crystal, symmetry, system, method, result, experiment
cubic Al3RhN, Pm-3m, -, PBE, softest optical mode frequency at q = 0 (negative if unstable) 83.81 cm-1, -
tetragonal KScTi2O6, P4/mmm, -, PET-OMat-S (machine-learned potential), softest optical mode frequency at q = 0 (negative if unstable) -252.9 cm-1, -
Pb2TiVS6, Pmm2, +1.6% biaxial strain in the (001) plane, HSE06, magnetic moment 0.10 μ_B/atom, -
rhombohedral TiNbRu4Al2, R-3m, +1% isotropic strain within the (0001) plane, PET-OMat-S (machine-learned potential), volume 14.7 Å³ per atom, -
orthorhombic SnHfS3, Pnma, -1% [010] uniaxial strain, PBEsol, longest Hf bond length in the first coordination shell 2.557 Å; mean transverse strain ε_trans 0.261 %, -
orthorhombic MnFe2Co3, Cmmm, -, MEAM (force field), volume 11.6 Å³ per atom, -
HfZrTi4N6, C2, +3.38% shear strain between [001] and [010], LAK, density of states within about 0.4 eV of the Fermi energy 0.394 states/eV per atom, -
monoclinic CdZn3S3Se, Cm, -0.8% isotropic strain within the (001) plane, PBE0@PBE, theoretical energy gap 3.20 eV, -
monoclinic SiO2, C2/c, -2.25% [100] uniaxial strain, r2SCAN, volume 14.5 Å³ per atom, unstrained SiO2 (P3221): volume = 12.55 Å³/atom (diffraction)
monoclinic Mg2SnGeO6, Cm, -0.5% isotropic strain within the (100) plane, PET-OMat-S (machine-learned potential), volume 12.2 Å³ per atom, -
VPt2, Immm, on the lattice of VNi2, PBE, density of states within about 0.2 eV of the Fermi energy 0.495 states/eV per atom; average Fermi velocity 6.080 10⁵ m/s, -
monoclinic SnGe3Si2N8, Pm, -, PBE, CBM effective mass 0.30 mₑ, -